Simulation summary

Compound & Space group & Case & Functional & Remark & net magnetic moment μ [μB per atom] & experiment \\
\hline
F$_{6}$NaRe(001) surface & Fm$\bar{3}$m & 12.6-Å-thick slab & DFT-PBEsol & - & 0.25 & - \\
CrO$_{6}$Pd$_{2}$ & C2/m & sheet, 2-layer stack & HISS & - & 0.22 & - \\
Zr2TiGa2 & P4/mbm & (100) surface, 3.5 Å film & BEEF-vdW & - & 0.64 & - \\
Cu$_{2}$NiO$_{3}$ & Pmmn & - & PBEsol+SOC & not the ground state & 0.29 & - \\
NiO$_{5}$Ti$_{2}$(001) surface & Cmcm & 9.8-Å-thick slab & DFT-PBEsol & - & 0.25 & - \\
Co$_{2}$Fe$_{3}$Pt$_{4}$ & C2/m & - & DFT-PBEsol & - & 1.49 & - \\
MnS$_{6}$V$_{2}$ & C2/m & sheet, 2-layer stack & optPBE-vdW & doubtful & 0.10 & - \\
AlCoNbPt & F222 & - & DFT-PBEsol & - & 0.25 & - \\
LaCoSb2 & P4/nmm & (100) surface, 6.5 Å film & HISS & - & 0.54 & - \\
CeSb & Fm-3m & (110) surface, 13.3 Å film & DFT-PBEsol & - & 0.41 & - \\
MnP$_{2}$Rb$_{2}$S$_{6}$ & P2$_{1}$/c & - & GAM & - & 0.45 & - \\
IrMnTaTi & - & (110) film, roughly 9 angstroms thick & DFT-PBEsol & doubtful & 0.03 & - \\
Br$_{3}$Cs$_{2}$F$_{2}$IRu & Fmm2 & - & DFT-r2SCAN & - & 0.22 & - \\
Al$_{2}$Co$_{3}$Ti & P4/mmm & - & DFT (LDA) & - & 0.05 & - \\
Co4Pt & I4/m & (110) surface, 4.0 Å film & DFT-r2SCAN & - & 1.69 & - \\
CsInVCl$_6$ & P312, #149 & - & PBEsol+SOC & not the ground state & 0.33 & - \\
MoMnGaC & P-3m1 & (11-20) surface, 5.9 Å film & HSE12 & - & 0.90 & - \\
Ag$_{6}$Au$_{3}$NiRh$_{2}$ & Cmmm & - & DFT-PBEsol & - & 0.09 & - \\
Cr$_{2}$Rh$_{3}$Zn & P4/mmm & - & DFT-PBEsol & - & 0.87 & - \\
orthorhombic HfNbTi2O8 & Cmmm & (100)-oriented surface, slab thickness = 9.9 Å & HISS & - & 0.08 & - \\
InNi$_{5}$(100) surface & Cmmm & 3.6-Å-thick slab & DFT-HSE06 & - & 0.76 & - \\
Heusler AlMn$_{2}$V & Fm$\bar{3}$m & - & DFT-PBEsol & doubtful & 0.49 & saturation moment per atom 0.475 μB (4.2 K, magnetisation) \\
Fe$_{2}$MoV(110) surface & P4/mmm & 5.8-Å-thick slab & DFT-r2SCAN & doubtful & 0.65 & - \\
CoPt3Cu3Ni & C2 & - & DFT-PBEsol & doubtful: it relaxed to a cell whose proportions differ from the given one's by over 8% & 0.37 & - \\